| formula | symmetry | method | remark | E_f [eV per atom] | experiment |
|---|---|---|---|---|---|
| TiPd5P | P4/mmm | HSE06 | - | -0.75 | - |
| Ca2Nb2O7 | C2/m | LDA | doubtful: it includes the strain energy of another functional's geometry | -3.23 | Ca2Nb2O7 (P21): formation enthalpy -3346 kJ/mol (298.15 K) |
| ordered Ge0.4Si0.6 | Cm | HSE06 | - | 0.01 | - |
| V4ZnAlN2 | P-6m2 | HSE06 | - | -0.78 | - |